Computed values

Q: What does DFT (PBEsol) give for Y2ScIrCl3 (space group P21/m)?
A: The volume is 24.5 Å³ per atom.

Task: estimate the r2SCAN+rVV10 result for SrSb2S4 (space group #166).
Answer: volume 25.3 Å³ per atom

Q: What does DFT (r2SCAN) give for GaBaH4F (space group #146)?
A: The volume is 13.6 Å³ per atom.

Q: What does r2SCAN+rVV10 give for Nb5VTe4 (space group P4/mmm)?
A: The volume is 22.1 Å³ per atom.

Q: What does DFT (PBEsol) give for Ti2Hf (space group #191)?
A: The volume is 18.3 Å³ per atom.

Q: What does DFT (r2SCAN) give for GaLaN2 (space group #122)?
A: The volume is 14.5 Å³ per atom.

Q: What does DFT (PBEsol) give for TaCaN2 (space group #194)?
A: The volume is 11.8 Å³ per atom.

Experiment gives TaC (Fm-3m) a volume of 11.04 Å³/atom (diffraction).
Q: What does DFT (r2SCAN) give for TaC (space group #194)?
A: The volume is 11.4 Å³ per atom.

In the lab, SbAsO3 (P21/c) shows a volume of 16.22 Å³/atom (diffraction).
Q: What does r2SCAN+D4 give for stibioclaudetite (SbAsO3)?
A: The volume is 16.1 Å³ per atom.

Task: estimate the DFT (r2SCAN) result for TcP2 (space group #58).
Answer: volume 15.1 Å³ per atom

Task: estimate the r2SCAN+rVV10 result for Ga2NaKSe4 (space group #97).
Answer: volume 24.2 Å³ per atom

Task: estimate the DFT (r2SCAN) result for Nb3GaN (space group Cmcm).
Answer: volume 14.5 Å³ per atom

Q: What does DFT (r2SCAN) give for LaHO (space group #216)?
A: The volume is 15.2 Å³ per atom.

Q: What does DFT (r2SCAN) give for ordered K0.5Li1.5Hg (space group #191)?
A: The volume is 24.4 Å³ per atom.

Task: estimate the r2SCAN+rVV10 result for AgInI2 (space group I4/mcm).
Answer: volume 32.5 Å³ per atom

Q: What does r2SCAN+rVV10 give for AuKRb3Cl3 (space group #38)?
A: The volume is 29.5 Å³ per atom.